Computed values

fcc Cu, +2.25% biaxial strain in the (001) plane, other dimensions held by PBEsol → calculated band-gap energy 0.00 eV; vs measured: unstrained Cu (Fm-3m): band gap = 0 eV (a metal, no gap)
rocksalt NaCl (Fm-3m, No. 225) by HSE06@PBE → calculated band-gap energy 6.48 eV; vs measured: band gap = 8.9 eV
ZrSnS4 (I-4, No. 82) by HSE03 → calculated band-gap energy 2.20 eV
YScIn2N4 (P4mm, No. 99) by GW (G₀W₀@PBE) → calculated band-gap energy 1.35 eV
ZrHfCN (P4/mmm, No. 123) by AM05 → calculated band-gap energy 0.00 eV
ordered In0.5Al0.5N (P3m1, No. 156) by LDA → calculated band-gap energy 1.09 eV; vs measured: In0.5Al0.5N (alloy, wurtzite, P63mc): optical gap = 2.56 eV (film, sputtered on sapphire, degenerate n-type 10^20-10^21 cm-3, Burstein-Moss shifted)
BeSO4 (I-4, No. 82), +2% biaxial strain in the (001) plane by PBE → calculated band-gap energy 7.00 eV
wurtzite GeC (P6_3mc, No. 186), at 4.5 GPa by GFN1-xTB (tight binding) → calculated band-gap energy 3.30 eV
CaAs2O6 (P-31m, No. 162) by HSE06@PBE → calculated band-gap energy 5.38 eV
cubic BP by HSE06@PBE → calculated band-gap energy 1.96 eV; vs measured: band gap = 2.0 eV (300 K)
ordered Sc0.25Ga0.25Al0.5N (P-42m, No. 111), +1.2% biaxial strain in the (001) plane by HSE06 → calculated band-gap energy 4.30 eV
ordered NaBr0.75Cl0.25 (Pm-3m, No. 221) by PBEsol → calculated band-gap energy 4.27 eV
zincblende Si0.5Ge0.5 (F-43m, No. 216), -2.4% biaxial strain in the (001) plane, other dimensions held by GW (G₀W₀@PBE) → calculated band-gap energy 0.84 eV; vs measured: Si0.5Ge0.5 (alloy, amorphous): optical gap = 1.43 eV (film, hydrogenated a-Si,Ge:H, about 50 at.% Ge, magnetron sputtered, Tauc plot)
ordered In0.5Al0.5P (P-4m2, No. 115) by r2SCAN → calculated band-gap energy 1.92 eV; vs measured: In0.5Al0.5P (alloy, F-43m): smallest direct gap = 2.69 eV (film, 5 K)
B2 CoAl (Pm-3m, No. 221), at 15 GPa by WC → calculated band-gap energy 0.00 eV; vs measured: CoAl (Pm-3m) at ambient pressure: band gap = 0 eV (metallic, no gap)
zincblende CdTe, at 1.5 GPa by PBEsol → calculated band-gap energy 0.74 eV; vs measured: CdTe (F-43m) at ambient pressure: band gap = 1.5 eV (bulk)
KLiTe (P4/nmm, No. 129) by GW (G₀W₀@PBEsol) → calculated band-gap energy 3.82 eV
wurtzite AlN (P6_3mc, No. 186), -0.75% uniaxial strain along [11-20] by PBE → calculated band-gap energy 4.24 eV; vs measured: unstrained AlN (wurtzite, P63mc): band gap = 6.2 eV (300 K, direct)
zinc-blende AlP (F-43m) by GLLB-SC → calculated band-gap energy 2.77 eV; vs measured: band gap = 2.45 eV (300 K, indirect absorption edge)
cubic BAs (F-43m) by GW (G₀W₀@PBE) → calculated band-gap energy 1.69 eV; vs measured: band gap = 1.82 eV (cubic (zinc blende), single crystal, 300 K, UV-visible absorption)
coloradoite (HgTe) by B3LYP → calculated band-gap energy 0.00 eV; vs measured: band gap = 0 eV (a semimetal, at an unstated temperature)
AlB2-type NbB2 (P6/mmm), -1% uniaxial strain along [11-20] by LDA → calculated band-gap energy 0.00 eV; vs measured: unstrained NbB2 (P6/mmm): band gap = 0 eV (a metal, no gap)
antifluorite Mg2Sn (Fm-3m, No. 225) by PW91 → calculated band-gap energy 0.00 eV; vs measured: band gap = 0.33 eV (C1)
TiMo (P21/m) by RPBE → calculated band-gap energy 0.00 eV